BiSb3S2Te4 in Pm, 2D slab, thickness of 2 layers | r²SCAN+D3(BJ) (remark: doubtful) | ionization energy: 4.9 eV
NpAsSe in P4/nmm, neutral vacancy on the As sublattice (V_{As}), 24 atoms per supercell | GGA-PBEsol (remark: doubtful) | total spin magnetic moment of the cell: 29.77 μB
FeV2S4 in C2/m | HSE | largest local magnetic moment (spin contribution): 3.410 μB
PtNbSi in Pnma | BEEF-vdW | DOS near EF (about ±0.4 eV): 0.570 states/eV per atom
Ba2SrS3 in Immm, (100) surface, 11.0 Å film | HSE | mean NN distance: 3.007 Å | film thickness measured between the outermost atomic centers: 8.794 Å | min. internuclear distance: 2.871 Å
ordered In0.5Al0.5As0.5Sb0.5 in Pmmn, (1 0 0) surface, 17.5 Å thick | r²SCAN (remark: doubtful: it includes the strain energy of another functional's geometry) | surface energy: 0.3 J/m2
Pt2Pd2Ni5 in C2/m, (100) surface, 15.6 Å film | N12 (remark: doubtful: it includes the strain energy of another functional's geometry) | surface energy: 2.1 J/m2
Ir2HfSc2 in P-3m1, (11-20) surface, 8.9 Å thick | r²SCAN+SOC | WF: 3.8 eV
GaB4As4Sb in I-4 | PET-OMAD-S (machine-learned potential) | compression modulus: 111 GPa
ordered Ga1.5Al0.5NP in P1, neutral vacancy on the Al sublattice (V_{Al}) (4-fold site), 32-atom cell, chemical potentials of the pure elements | r²SCAN+SOC | ΔEf: 2.7 eV
cubic MoNiSr2O6 | GGA-PBEsol | atomic volume: 12 Å3/atom [measured: MoNiSr2O6 (I4/m): volume 12.16 Å³/atom (diffraction)]
CrPt5 in P4/mmm, (110) surface, 3.8 Å film | PET-OMat-S (machine-learned potential) | surface energy: 2.0 J/m2